{"formula": "lithium zinc nitride", "sg": "F-43m", "xc": "HSE06", "calculated electronic band gap [eV]": 1.9, "lab value": "band gap = 1.91 eV (at an unstated temperature)"}
{"formula": "Br1 Nb1 Se1", "sg": "R3m", "xc": "r2SCAN+rVV10", "calculated electronic band gap [eV]": 0.8}
{"formula": "B2 Be1 O6 Th1", "sg": "Pca2_1", "xc": "DD-r2SCANH with spin-orbit coupling", "calculated electronic band gap [eV]": 7.7}
{"formula": "Cl3 Cu1 K4", "sg": "Pm-3m", "xc": "HSE06", "calculated electronic band gap [eV]": 3.2}
{"formula": "B2 S4 Sr1", "sg": "I422", "xc": "HSE06", "calculated electronic band gap [eV]": 3.5}
{"formula": "Cs1 In1 Te2", "sg": "C2/c", "xc": "HSE06", "calculated electronic band gap [eV]": 2.3, "lab value": "Cs1 In1 Te2 (I4/mcm): band gap = 2.16 eV"}
{"formula": "Al1 Si1 Y1", "sg": "P-6m2", "xc": "r2SCAN+rVV10", "calculated electronic band gap [eV]": 0.0}
{"formula": "barium hexaselenohypodiphosphate", "sg": "P2_1/c", "xc": "HSE06", "calculated electronic band gap [eV]": 3.2}
{"formula": "Li2 Mg1 Pb1 S4", "sg": "Pmn2_1", "xc": "r2SCAN", "calculated electronic band gap [eV]": 1.7}
{"formula": "guanajuatite (bismuth selenide)", "xc": "HSE06", "calculated electronic band gap [eV]": 1.5, "lab value": "Bi2Se3 (tetradymite, R-3m): band gap = 0.27 eV (298 K)"}
{"formula": "vanadium antimonate", "sg": "Cc", "xc": "G0W0 with spin-orbit coupling", "calculated electronic band gap [eV]": 2.8}
{"formula": "Cl6 K1 Rb2 Sc1", "sg": "Fm-3m", "xc": "HSE06", "calculated electronic band gap [eV]": 5.7}